Computed values

crystal	symmetry	observed	functional	result
Mn₂La₂GeSi	P4mm	-	r²SCAN	Mn–Si nearest-neighbor distance 2.58 Å; Mn–Ge nearest-neighbor distance 2.63 Å; La–Si nearest-neighbor distance 3.17 Å; La–Ge nearest-neighbor distance 3.18 Å
PtNaTeO₆	P-31c	-	r²SCAN	magnitude of the Pt spin magnetic moment with spin-orbit coupling 0.24 μB; total ms (with SOC) 0.83 μB per formula unit
Zn₄Ni₁₅Ge	P4/mmm	-	r2SCAN+SOC	MAE density 0.055 MJ/m³; anisotropy energy E_ani 0.0051 meV per magnetic atom; μ₀H_a 0.42 T; magnetic hardness parameter √(K/(μ₀M_s²)) 0.79; BH_max limit 22 kJ/m³; spin-only saturation magnetization μ₀M_s 0.34 T
In₃Au₂Pd₃	P6₃/mcm	-	r²SCAN	volume-normalised absorption cross-section of a small spherical particle in water over 400–700 nm 25 μm²/μm³; volume-normalised absorption cross-section of a small spherical particle in water over 700–1350 nm 3.7 μm²/μm³
Ti₃InSe₆	P-3m1	-	r2SCAN+rVV10	occupied Se 4p band center relative to the Fermi level -3.29 eV
MoLaO₄	C2/c	-	r2SCAN+U	valence-band hole effective mass at an angle of 3° to a 17 m_0; hole effective mass along the b axis 23 m_0
V₆SnO₁₂	R-3	-	r2SCAN+U	computed band gap 0.00 eV
Cd3PI2Cl	Pm	-	r2SCAN+rVV10	conduction-band density-of-states effective mass 0.24 m_0; electron effective density of states (Nc) at 300 K 2.9e+18 cm^-3; energy distance from the lowest conduction band to the next 0.89 eV; valence-band hole effective mass 0.52 m_0; hole DOS effective mass 1.2 m_0; valence band effective density of states Nv at 300 K 3.2e+19 cm^-3
Au₆Ag₂Pd	C2/m	-	r²SCAN	nearest-neighbour Au–Au distance 2.77 Å; Pd–Ag nearest-neighbor distance 2.79 Å; Pd–Au nearest-neighbor distance 2.79 Å
Tc(CO)₃(OH)·H₂O	I-4	-	r2SCAN+rVV10 shifted to the HSE06 gap	direct absorption onset at α = 1 μm⁻¹ 4.21 eV; computed absorption onset energy minus bandgap 0.01 eV; direct absorption onset at α = 10 μm⁻¹ 4.35 eV; coefficient of direct absorption for 589 nm light 0.00 per μm; limiting efficiency of a 0.5-micrometre-thick solar cell based on the direct absorption spectrum 0.0 %
Sc₆GeAs₅	C2/m	-	r²SCAN	DOS at EF 0.22 per eV per atom
IrRhMnZr	F-43m	-	r²SCAN	volume 16.0 Å³/atom
Cs₂Fe₂O₉P₂	P-1	-	HSE06	computed smallest direct band-gap energy Eg,dir 4.35 eV
InAu₄Zr	Cmmm	-	r²SCAN	nearest-neighbour Au–Au distance 2.90 Å; Au–In nearest-neighbor distance 2.91 Å; Zr–Au nearest-neighbor distance 2.91 Å
CdBi₂S₄	C2/m	-	r2SCAN shifted to the HSE06 gap+SOC	static refractive index n(0) 3.35; electronic dielectric constant 11.2; RI at 589 nm 4.27; birefringence in the long-wavelength limit 0.235; birefringence at 589 nm 0.512; direct absorption onset at α = 1 μm⁻¹ 1.73 eV
CrPd5As	P4/mmm	-	r²SCAN	largest magnetic moment from the spin density integrated over an atomic sphere 3.54 μB
ZnAgKCl₄	P2₁/m	-	r2SCAN+rVV10 shifted to the HSE06 gap	direct absorption onset at α = 1 μm⁻¹ 5.14 eV; computed absorption onset energy minus bandgap 0.44 eV; direct absorption onset at α = 10 μm⁻¹ 6.16 eV; coefficient of direct absorption for 589 nm light 0.00 per μm; limiting efficiency of a 0.5-micrometre-thick solar cell based on the direct absorption spectrum 0.0 %
Ru₂CoV₃	P4/mmm	-	r²SCAN	average Bader charge of V 1.04 e; average Bader charge of Co -0.80 e; average Bader charge of Ru -1.15 e
Sb₂CNS₃F₁₁	P-1	-	r2SCAN+rVV10	main component Vzz of the EFG tensor at C -1.63 ×10²¹ V/m²; EFG asymmetry parameter η at the C site 0.22; main component Vzz of the EFG tensor at N -7.19 ×10²¹ V/m²; EFG asymmetry parameter η at the N site 0.23; magnitude of e²qQ/h at the N site 3.56 MHz; highest N NQR frequency 2.87 MHz
Cr₈Ta₃Ti	R3m	-	r²SCAN	nearest-neighbour Cr–Cr distance 2.42 Å; Ta–Cr nearest-neighbor distance 2.83 Å; Ti–Cr nearest-neighbor distance 2.84 Å
In₂Zn₂Mg₂Ca	R-3m	-	r²SCAN	width of the hyperbolic frequency range 0.00 eV; mean ε2 over 800–2500 nm (interband only, no Drude term) 27
Tl₂Rb₂Se₂S	C2/m	-	r2SCAN+SOC	SOC-corrected r2SCAN band gap 0.31 eV
V₁₂Sr₁₆O₃₉	P1	-	r2SCAN+U	electron effective mass at 8° from the normal to the ac plane 0.26 m_0; electron effective mass along the a axis 1.9 m_0
Ga₄NiLu	Cmcm	-	r²SCAN	Ni–Ga nearest-neighbor distance 2.33 Å; nearest-neighbour Ga–Ga distance 2.60 Å; Lu–Ga nearest-neighbor distance 2.84 Å
C₅H₆N₄O	P2₁	-	r2SCAN+rVV10	energy above hull (E_hull) 293 meV atom⁻¹; cohesion energy 4.73 eV per atom; crystallographic density Dx 1.66 g/cc
C14H10F2O4S2	P-1	-	r2SCAN+rVV10	conduction-band effective mass 13.00 m_0
La3Se4	I-43d	-	r2SCAN+rVV10	La-5d N(EF) per eV per La atom 1.44; La-4f N(EF) per eV per La atom 0.46; Se-4p N(EF) per eV per Se atom 0.11
ThBa₂PoO₆	R-3	-	r²SCAN	electron occupation of the 6p subshell per polonium atom 1.7; VBM-referenced center of mass of the occupied Po 6p partial DOS -4.98 eV; electron occupation of the 2p subshell per oxygen atom 5.0; VBM-referenced center of mass of the occupied O 2p partial DOS -2.70 eV
InLa₂Sb₄	P-4m2	-	r2SCAN+rVV10	CIELAB lightness L* 73; a* value -3; b* (CIELAB color) -5; C* 5
AgCs₂P	Cmcm	-	r2SCAN+rVV10 shifted to the HSE06 gap	static refractive index n(0) 2.56; electronic dielectric constant 6.56; RI at 589 nm 3.14; birefringence in the long-wavelength limit 0.305; birefringence at 589 nm 0.839; direct absorption onset at α = 1 μm⁻¹ 1.83 eV
beryllium aluminum oxide	Pnma	shear modulus 160 GPa (single crystal, aggregate average of measured single-crystal elastic constants), Young's modulus 446 GPa, Poisson's ratio 0.3, density 3.7 g/cm³, bulk modulus 242 GPa (high-pressure X-ray diffraction)	r²SCAN	G 163 GPa; elastic modulus 398 GPa; Poisson's coefficient ν 0.22; crystallographic density Dx 3.71 g/cc; B 236 GPa; A^U 0.08
Zr₆Ba₂BCl₁₇	I4/m	-	r2SCAN+rVV10	conduction-band effective mass 4.00 m_0